MACE-MPA-0 (machine-learned potential) predicts that wurtzite SiGe ([0001] axis strained uniaxially by -3.6%) has a volume of 21 Å³ per atom.
DFT (PBE) predicts that Ag2NiSn (Pm) has a shortest distance from Sn to its first shell of neighbours of 2.578 Å and a longest distance from Sn to its first shell of neighbours of 3.192 Å.
DFT (PBEsol) gives MgCdZnO3 (#1) (ordering with Cm symmetry, 56% of pairs unlike) an energy relative to the Cm order with 50% unlike pairs of -20.43 meV/atom.
GFN1-xTB (tight binding) gives SbB3P4 (#160) (under 3 GPa pressure) a volume of 14 Å³ per atom.
HSE06 hybrid DFT predicts that SnGe3Si2N8 (#6) (strained +2.25% in shear between [001] and [010]) has a calculated smallest direct gap of 3.716 eV.
DFT (PBEsol) predicts that Sr2HfTiO6 (#38) has a bulk modulus of 152 GPa.
AM05 predicts that LuCdGe (#194) (at the lattice parameters of LuAuGe) has a density of states within about 0.2 eV of the Fermi level of 0.389 states/eV per atom.
DFT (PBE) gives CoAgGa (#156) (ferromagnetic (10-11) planes stacked antiferromagnetically) a volume of 15 Å³ per atom.
Experiment gives unstrained Ti3Si0.5Al0.5C2 (alloy, P63/mmc) a density of 4.35 g/cm³ (polycrystal, 298 K). DFT (PBE) predicts that Ti6AlSiC4 (#187) ([1-100] axis strained uniaxially by +2%) has a lattice constant a of 3.120 Å, a lattice constant c of 18.10 Å, a density of 4.298 g/cm³, a mean distance to the nearest neighbour of 2.222 Å, a shortest distance from Si to its first shell of neighbours of 2.711 Å and a longest distance from Si to its first shell of neighbours of 2.718 Å.
DFT-LDA gives Ge2VSbTe5 (#156) ((0001) in-plane biaxial strain of -2.25%, no out-of-plane cell relaxation) a density of states within about 0.2 eV of the Fermi level of 0.457 states/eV per atom, a spin polarisation near the Fermi level of 93.36 % and a largest spin moment on one atom of 1.964 μB.
DFT (PBE) gives TaNbN2 (#44) a calculated band gap of 0.4 eV.
DFT (PBE) gives RuCo2NiSi8 (R3m) (-1% biaxial strain in the (10-10) plane) a lattice constant c of 38.28 Å, a density of 5.199 g/cm³, a mean distance to the nearest neighbour of 2.307 Å, a shortest distance from Si to its first shell of neighbours of 2.248 Å, a longest distance from Si to its first shell of neighbours of 2.777 Å and a strain normal to the (10-10) plane of 1.127 %.
SevenNet-0 (machine-learned potential) predicts that Nb4AsP3 (#5) (remark: without LO-TO splitting) has a top optical phonon of 333 cm⁻¹.
AM05 predicts that CoFe2Pt (#123) (remark: not the ground state; doubtful: it includes the strain energy of another functional's geometry) has an energy of formation of 0.0 eV per atom.
DFT (PBEsol) predicts that PbSnSTe (R3m) (-1.5% biaxial strain in the (0001) plane, other dimensions held) has a calculated band gap of 0.0 eV.
BLYP predicts that Ta2O5 (#59) has an energy relative to the Cm structure of -81.75 meV/atom.
Experiment gives unstrained CdGa2S4 (I-4) an electron mass of 0.21 m_e (single crystal, along c, 10 K, analysis of measured exciton spectra). DFT (PBEsol) gives CdGa2S4 (#227) (at the lattice parameters of CdIn2S4) a mean electron mass of 0.06 electron masses.
When PbHfO3 (Pbam) is measured, a = 5.84, b = 11.706, c = 8.175 Å (diffraction, on the paper's own axes). DFT (PBE) gives PbHfO3 (#55) ([010] axis strained uniaxially by +0.5%) a lattice constant a of 5.888 Å, a lattice constant b of 11.84 Å, a lattice constant c of 8.228 Å, a density of 10.05 g/cm³, a mean distance to the nearest neighbour of 2.166 Å and a shortest distance from Hf to its first shell of neighbours of 2.049 Å.
r2SCAN+rVV10 gives In2AlP3 (#156) a volume of 24 Å³ per atom.
GFN1-xTB (tight binding) predicts that PtCo3Si4 (#146) has a bulk modulus of 147 GPa.
DFT (PBEsol) gives Fe3Co3Pd2Ni4 (Cm) (+2.4% uniaxial strain along [100]) a net moment of 1.4 μB per atom.
HSE06@PBE gives Ga2AlP3 (#156) a calculated band gap of 2.3 eV.
DFT (PBEsol) gives PbNi2O3 (#65) (under 6 GPa pressure) a net moment of 0.1 μB per atom.
As measured, HgS (F-43m) has a C11 of 81.3 GPa (β, 300 K), a C12 of 62.2 GPa (β, 300 K) and a C44 of 26.4 GPa (cubic). r2SCAN meta-GGA predicts that metacinnabar (HgS) has a shear modulus (Hill average) of 13.85 GPa, a Young's modulus (Hill average) of 38.48 GPa, an elastic constant C11 of 66.99 GPa, an elastic constant C12 of 53.08 GPa, an elastic constant C44 of 21.91 GPa and a Poisson's ratio (Hill average) of 0.389.
r2SCAN meta-GGA predicts that Mn2Ni4PbGa (R-3m) has a calculated band gap of 0.0 eV.
DFT (PBE) gives TiRu2IrO8 (#10) ([100] axis strained uniaxially by +1.6%) a lattice constant a of 4.631 Å, a lattice constant b of 3.106 Å, a lattice constant c of 9.025 Å, a density of 7.294 g/cm³, a mean distance to the nearest neighbour of 1.980 Å and a shortest distance from Ru to its first shell of neighbours of 1.965 Å.
DFT (PBEsol) gives IrCu (#187) ((0001) in-plane biaxial strain of +0.75%) (remark: without LO-TO splitting) a top optical phonon of 250 cm⁻¹.
DFT-LDA predicts that ZrVSi2 (#47) has an energy of formation of -0.4 eV per atom.
rVV10 gives CrBr2 (C2/m) (remark: not the ground state) a lowest optical phonon at the zone centre (negative if imaginary) of 65.61 cm⁻¹.
PET-OMAD-S (machine-learned potential) gives LuGaO3 (#194) ((0001) in-plane biaxial strain of +0.5%) a volume of 12 Å³ per atom.
DFT-LDA gives Ga2PAs (#156) a mean electron mass of 0.17 electron masses.
DFT (PBE) predicts that ScInN2 (#12) ([001] axis strained uniaxially by +1.6%) (remark: doubtful: the differences between the cells may be largely numerical noise or rounding) has a hole mass (harmonic mean over directions) of 0.533 m_e.